First-principles data

the Hubbard-I limit (on PBEsol, with multiplets scaled to measurement) run on EuSb2O4I (P4/mmm) finished: CT energy (filled bands → 4f) = 2.44 eV, mean lanthanide oxidation state in the Hubbard-I limit = 3
hybrid DFT (HSE06) run on alpha-tin selenide finished: calculated band gap Eg = 1.04 eV [experimental value: band gap = 0.9 eV (orthorhombic)]
DFT (r2SCAN) run on Nd2LiHO3 (Immm) (remark: 4f moments left out) finished: net magnetic moment μ = 0.00 Bohr magnetons per atom
r2SCAN+U run on RuNiLaBaO6 (Cm) finished: E_form = -2.36 eV per atom
r2SCAN+rVV10 run on MnLi2N2H2 (Ima2) finished: net magnetic moment μ = 0.00 Bohr magnetons per atom
DFT (r2SCAN) run on SnSrN2 (R-3m) finished: energy relative to competing phases = 81 meV/atom
r2SCAN+rVV10 run on RbPdAuCl4 (P21/m) finished: net magnetic moment μ = 0.00 Bohr magnetons per atom
DFT (r2SCAN) run on ScTmTeS2 (Pmmn) finished: volume = 27.0 Å³ per atom
r2SCAN+rVV10 run on Mg2Rb3Cl2F9 (I4/mmm) finished: E_form = -2.77 eV per atom
r2SCAN+D4 run on bismuth bromide (C2/m) finished: volume = 36.2 Å³ per atom [experimental value: volume = 36.37 Å³/atom (diffraction)]
hybrid DFT (HSE06) run on Li4NCl (R-3m) finished: calculated band gap Eg = 2.86 eV
r2SCAN+D4 run on TaAl2O5F (C2/m) finished: volume = 11.0 Å³ per atom
r2SCAN+rVV10 run on NaH2S2O7F (P-1) finished: volumetric mass density = 2.17 g/cm^3, energy relative to competing phases = 16 meV/atom, cohesive energy = 4.07 eV per atom
r2SCAN+D3 run on Bi3Te3BrCl2 (P31m) finished: calculated band gap Eg = 1.54 eV
r2SCANh run on lutetium tantalate (I41/a) finished: net magnetic moment μ = 0.00 Bohr magnetons per atom
DFT (r2SCAN) run on Ag4Cs4Te3Cl2 (P3m1) finished: net magnetic moment μ = 0.00 Bohr magnetons per atom